Computed values

When orthorhombic LaAu₅Zn (No. 62) is calculated with r2SCAN, the volume is 20 Å³ per atom.
When 4H-cadmium bromide is calculated with the study of doping limits (r2SCAN+rVV10, against HSE06's band edges), the n-type doping limit below the conduction-band bottom is 0.28 eV and the p-type doping limit above the valence-band top is 0.51 eV.
When tetragonal ZnIn₂PbP₄ (No. 121) is calculated with r2SCAN, the formation energy is -0.2 eV per atom.
When monoclinic InSn₃Bi (No. 11) is calculated with r2SCAN+rVV10, the surface energy of the lowest termination of the easiest face is 0.42 J/m² and the work function of the lowest termination of the easiest face is 4.16 eV.
When rhombohedral Mg₂InTaO₆ (No. 146) is calculated with HSE06, the calculated least direct gap is 5.69 eV, the density is 6.54 g/cm³ and the energy above competing phases is 20 meV/atom.
When SrVO3 (Pm-3m) is measured, the shear modulus is 90 GPa and the Young's modulus is 224 GPa. We ran r2SCAN+U on SrVO3 (P4/mbm) and found that its shear modulus is 109 GPa and its Young's modulus is 272 GPa.
We ran r2SCAN+rVV10 on orthorhombic NbTe₃ (No. 63) and found that its formation energy is -0.4 eV per atom.
We ran r2SCAN on monoclinic KBiGeS₄ (No. 14) and found that its magnetic moment is 0.0 μB per atom.
We ran r2SCAN+rVV10 on the orthorhombic BaZn₂As₂ (101) surface (remark: may be polar) and found that its surface energy is 0.9 J/m².
When the orthorhombic HfVIr (112) surface (No. 74) is calculated with r2SCAN, the surface energy is 2.8 J/m².
We ran r2SCAN on cubic hafnium molybdate (No. 198) and found that its bulk modulus is 90 GPa.
We ran r2SCAN on trigonal Rh₂Cu (No. 164) and found that its elongation of the equilibrium shape is 1, its flatness of the equilibrium shape is 1.03, its mean surface energy of the equilibrium shape is 2.153 J/m², its formation energy of a 5 nm particle is 0.274 eV per atom and its sphericity of the equilibrium shape is 0.94.
We ran r2SCAN on hexagonal ErCo₃Ni₂ (No. 191) and found that its volume is 13 Å³ per atom.
We ran r2SCAN+rVV10 on monoclinic AsSe₂ (No. 12) and found that its density is 5.19 g/cm³, its energy above competing phases is 37 meV/atom and its cohesive energy is 2.90 eV/atom.
We ran derived from HSE06, and from the study of self-trapping (r2SCAN, with the carrier's self-interaction removed), with any spin-orbit correction on orthorhombic PZT 40/60 (Pb₅Zr₂Ti₃O₁₅) (No. 38) and found that its calculated band gap, with any spin-orbit shift, less the depth of the self-trapped electron's level is 2.09 eV.
When monoclinic LiMgAlSe₃ (No. 8) is calculated with DD-r2SCANH with spin-orbit coupling, the calculated band gap is 4.0 eV.